Calculated properties

MACE-MPA-0 (machine-learned potential) gives GeHfO8Zr2 (I-4, no. 82) a mean atomic volume of 11 Å^3/atom.
MACE-MPA-0 (machine-learned potential) gives WP (P-6m2) a mean atomic volume of 14 Å^3/atom. As measured, WP (Pnma) has a volume of 14.39 Å³/atom (diffraction).